Calculated properties

Crystal & Symmetry & Case & Functional & Remark & Result & measured \\
\hline
Cd4SSeTe2 & Pm & - & GGA-PBE & - & ΔEf -0.52 eV per atom & - \\
half-Heusler TiCoAs & F-43m & at p = 2.5 GPa & PET-OMat-S (machine-learned potential) & - & lowest zone-center optical phonon frequency (negative if imaginary) 251.3 1/cm & - \\
Ba2TiSnO6 & Fm-3m & - & SevenNet-l3i5 (machine-learned potential) & - & lowest zone-center optical phonon frequency (negative if imaginary) 116.4 1/cm & - \\
TaC & R3m & - & rev-vdW-DF2 & - & average volume per atom 12.9 Å³/atom & TaC (Fm-3m): volume = 11.04 Å³/atom (diffraction) \\
KCu2VSe4 & Ama2 & - & GGA-PBE & - & average volume per atom 25.7 Å³/atom & volume = 24.37 Å³/atom (293 K, diffraction) \\
MnFe2Pt4Ni5 & P4mm & +3% [001] uniaxial strain, lateral dimensions fixed & PET-OMat-S (machine-learned potential) & - & energy difference ΔE with respect to the unstrained lattice 6.783 meV/atom; applied uniaxial stress (σ > 0 for tension) 5.264 GPa & - \\
C11b NbSi2 & I4/mmm & - & PET-MAD-S 1.6 (machine-learned potential) & - & average volume per atom 14.6 Å³/atom & NbSi2 (P6222): volume = 14.60 Å³/atom (diffraction) \\
Hf3SSe5 & R3 & (0001) in-plane biaxial strain of -1% & optB88-vdW & - & average volume per atom 24.8 Å³/atom & - \\
VWSi4 & C2/m & [010] axis strained uniaxially by +2% & GGA-PBEsol & - & N(E) within ~0.2 eV of EF 0.326 states/eV per atom; energy difference ΔE with respect to the unstrained lattice 3.893 meV/atom; applied uniaxial stress (σ > 0 for tension) 4.870 GPa & - \\
W3VSe2Te6 & Pm & - & rev-vdW-DF2 & - & N(E) within ~0.4 eV of EF 0.386 states/eV per atom & - \\
Hg2PCl & R3m & - & MACE-MPA-0 (machine-learned potential) & - & lowest zone-center optical phonon frequency (negative if imaginary) -25.95 1/cm & - \\
LaBiAl2O6 & P42/mcm & at 8 GPa & HSEsol & doubtful: the step to a band edge, which was taken from another method's bands, may not hold here & calculated direct gap Eg,dir 4.400 eV & - \\